DFT results

- trigonal ordered WSe<sub>1.5</sub>Te<sub>0.5</sub> (P3m1, trigonal), -0.5% biaxial strain in the (0001) plane: DFT-r2SCAN hole effective mass m<sub>h</sub>* harmonically averaged over directions 1.040 m_e
- monoclinic ordered CoGe<sub>0.5</sub>Si<sub>0.5</sub> (P2<sub>1</sub>, monoclinic), +3% uniaxial strain along [100]: DFT-PBE V/N 12 Å³ per atom
- tetragonal In<sub>2</sub>GaP<sub>3</sub> (I-4m2, tetragonal): DFT-r2SCAN (remark: without LO-TO splitting) highest optical phonon frequency at Γ 349 1/cm
- Mg4TiSiO8 (F-43m): SCAN (remark: doubtful) effective mass of electrons 3.74 m_e
- Ga2AlP2As (P3m1): DFT-PBE enthalpy of formation -0.5 eV atom⁻¹
- HfSnSeS3, sheet, +2% uniaxial strain along a shortest lattice vector: DFT-PBEsol ionization potential 6.3 eV
- alpha-beryllium dichloride (Ibam, orthorhombic), +2% biaxial strain in the (100) plane: DFT (LDA) (remark: without LO-TO splitting) highest optical phonon frequency at Γ 693 1/cm
- PtCoOSe (R3m), +0.8% biaxial strain in the (0001) plane: DFT-PBEsol V/N 14 Å³ per atom
- hexagonal diamond elemental silicon: DFT-PBE bulk modulus 89 GPa [measured: Si (cubic): bulk modulus 97.8 GPa (single crystal, 293 K, from single-crystal elastic constants)]
- orthorhombic ordered Ge<sub>0.75</sub>Si<sub>0.25</sub>O<sub>2</sub> (Cmmm, orthorhombic), +1.5% biaxial strain in the (001) plane: TASK hole effective mass m<sub>h</sub>* harmonically averaged over directions 1.340 m_e
- orthorhombic PtAgCuAl (Pmmm, orthorhombic): DFT (LDA) V/N 14 Å³ per atom
- trigonal Cd<sub>6</sub>S<sub>3</sub>Se<sub>2</sub>Te (P3m1, trigonal): Stillinger-Weber (force field) lowest optical-branch frequency at the BZ center (negative for an imaginary mode) 35.62 1/cm
- alpha-lithium metaaluminate: HSE06+D3(BJ) calculated direct band gap 8.119 eV
- HfZr3O8 (C222): MACE-MPA-0 (machine-learned potential) V/N 15 Å³ per atom
- Al4P2AsSb (Cm): PBE+D3 (remark: doubtful) effective mass of electrons 0.33 m_e
- HfRh3 (Pm-3m), -3.6% biaxial strain in the (001) plane, other dimensions held: DFT-PBEsol (remark: without LO-TO splitting) highest optical phonon frequency at Γ 253 1/cm
- hexagonal CsRb<sub>2</sub>Fe<sub>2</sub>F<sub>9</sub> (P6<sub>3</sub>/mmc, hexagonal): PBE+U total magnetic moment per atom 0.7 μB/atom
- monoclinic CoPdGe<sub>2</sub> (P2<sub>1</sub>, monoclinic), -3% biaxial strain in the (001) plane: DFT-PBEsol mean density of states in a window of roughly ±0.2 eV centred on E<sub>F</sub> 0.509 states/eV per atom, strain energy per atom 7.865 meV/atom, average in-plane normal stress (+ tensile, − compressive) -2.856 GPa
- orthorhombic CrMnO<sub>4</sub> (Cmmm, orthorhombic), at 10 GPa: DFT-PBEsol mean density of states in a window of roughly ±0.2 eV centred on E<sub>F</sub> 0.366 states/eV per atom, near-E<sub>F</sub> spin polarization -65.45 %, largest on-site spin moment 2.342 μ_B
- trigonal Cu<sub>2</sub>SbBr (P3m1, trigonal): PBEsol+D3 (remark: doubtful: it includes the strain energy of another functional's geometry) enthalpy of formation 0.0 eV atom⁻¹
- rhombohedral HfZr<sub>4</sub>CN<sub>4</sub> (R3m, rhombohedral), +3% biaxial strain in the (0001) plane, other dimensions held: DFT-PBE nearest-neighbor distance averaged over all atoms 2.327 Å, minimum distance from Hf to its nearest neighbors 2.302 Å, longest Hf bond length in the first coordination shell 2.304 Å
- hexagonal La<sub>5</sub>Sb<sub>3</sub> (P6<sub>3</sub>/mcm, hexagonal): DFT-PBE (remark: doubtful) mean density of states in a window of roughly ±0.4 eV centred on E<sub>F</sub> 1.029 states/eV per atom
- hexagonal WVSe<sub>2</sub>Te<sub>2</sub> (P-6m2, hexagonal): vdW-DF-C09 enthalpy of formation -0.4 eV atom⁻¹
- tetragonal ordered SnSe<sub>0.25</sub>Te<sub>0.75</sub> (P4/mmm, tetragonal), -3% biaxial strain in the (001) plane: PET-OMat-S (machine-learned potential) lowest optical-branch frequency at the BZ center (negative for an imaginary mode) -35.53 1/cm
- hexagonal FeB<sub>3</sub>N<sub>4</sub> (P-6m2, hexagonal), at 1 GPa: PBE+D3(BJ) mean density of states in a window of roughly ±0.2 eV centred on E<sub>F</sub> 0.167 states/eV per atom
- trigonal TiSi<sub>5</sub>C<sub>5</sub>Sn (P3m1, trigonal): rev-vdW-DF2 enthalpy of formation -0.1 eV atom⁻¹
- delafossite PdCoO<sub>2</sub> (R-3m, rhombohedral): DFT (LDA) lattice parameter a 2.787 Å, unit-cell parameter c 17.49 Å, ρ 8.356 g cm⁻³, nearest-neighbor distance averaged over all atoms 1.893 Å, minimum distance from Co to its nearest neighbors 1.868 Å, longest Co bond length in the first coordination shell 1.868 Å [measured: a = 2.83, c = 17.745 Å (3R delafossite, powder X-ray diffraction)]
- tetragonal ordered ZrGe<sub>0.5</sub>Si<sub>0.5</sub>O<sub>4</sub> (I-4, tetragonal): DFT-PBEsol V/N 10 Å³ per atom
- monoclinic Sn<sub>6</sub>SSe<sub>5</sub> (C2/m, monoclinic): PW91 V/N 28 Å³ per atom
- W3Mo (P2/m), +0.75% uniaxial strain along [100]: EAM (force field) V/N 16 Å³ per atom
- cubic Ni<sub>3</sub>Sn (Fm-3m, cubic): DFT-r2SCAN mean density of states in a window of roughly ±0.2 eV centred on E<sub>F</sub> 0.662 states/eV per atom, average band velocity magnitude at E<sub>F</sub> 4.956 10⁵ m/s
- Pb2NiWO6 (Fm-3m), +2% uniaxial strain along [001]: DFT-PBEsol total magnetic moment per atom 0.2 μB/atom